Computed values

| Compound | Symmetry | System | Theory | V/N [Å³/atom] | experiment |
|---|---|---|---|---|---|
| ZrCu2Zn | Fm-3m | - | DFT (r2SCAN) | 14.6 | volume = 14.75 Å³/atom (diffraction) |
| Li5Hg2Bi5 | I4mm | - | r2SCAN+rVV10 | 23.8 | - |
| MoCoP2 | P63/mmc | - | DFT (r2SCAN) | 13.1 | - |
| BaHgIn2P2 | R-3m | - | DFT (r2SCAN) | 30.2 | - |
| La2MgAl3 | R-3m | - | DFT (PBE) | 23.6 | - |
| BiSbO3 | P21/m | - | r2SCAN+rVV10 | 17.1 | - |
| MnIrS4 | P21/c | - | DFT (r2SCAN) | 14.2 | - |
| α-MoB | - | NSP calculation | DFT (r2SCAN) | 10.3 | MoB (I41/amd): volume = 10.23 Å³/atom (diffraction) |
| ordered Mg0.5Zn0.5S | I-42d | - | DFT (r2SCAN) | 21.1 | - |
| Bi2NbSbO8 | C2 | - | r2SCAN+rVV10 | 13.1 | - |
| NaBiTi2O6 | P1 | - | DFT (r2SCAN) | 12.1 | - |
| KInO2 | Fd-3m | - | DFT (r2SCAN) | 14.2 | - |
| ScCoH4 | Cmcm | - | DFT (r2SCAN) | 7.1 | - |
| MgIn2Te4 | P-42m | - | r2SCAN+rVV10 | 35.2 | - |
| NaHSe | R3m | - | r2SCAN+rVV10 | 18.8 | - |
| TlB2N2 | Pmc21 | - | r2SCAN+rVV10 | 14.9 | - |
| KAuZn3 | I4mm | - | DFT (r2SCAN) | 21.4 | - |
| MgBeBr4 | C2/m | - | rev-vdW-DF2 | 26.1 | - |
| BaIn6 | R-3m | - | DFT (r2SCAN) | 29.4 | - |
| half-Heusler ScPtSb | F-43m | - | r2SCAN+rVV10 | 21.1 | - |
| Cu7Al2Sn | Amm2 | - | DFT (r2SCAN) | 13.1 | - |
| TlSbSe2 | C2/c | - | DFT (r2SCAN) | 31.2 | TlSbSe2 (Cmmm): volume = 28.21 Å³/atom (diffraction) |
| KBaP | P-62m | - | r2SCAN+rVV10 | 32.3 | - |
| KYGe4 | P-3m1 | - | DFT (PBEsol) | 24.2 | - |
| AcTc4Sn2 | Cmmm | - | DFT (r2SCAN) | 20.8 | - |
| Ba3GeO | Pm-3m | - | r2SCAN+rVV10 | 30.5 | - |
| KI5O13 | C2 | - | r2SCAN+rVV10 | 15.6 | - |
| Sr2ZnP2 | P-6m2 | - | DFT (PBE) | 26.1 | - |
| Cs2Ti5O11 | C2/m | - | DFT (r2SCAN) | 15.0 | - |
| LiTc2Rh3 | Amm2 | NSP calculation | DFT (r2SCAN) | 13.6 | - |
| CoSbSe | Pmn21 | - | r2SCAN+rVV10 | 18.3 | - |
| Ba2(OH)3I | P-62m | - | r2SCAN+rVV10 | 17.2 | - |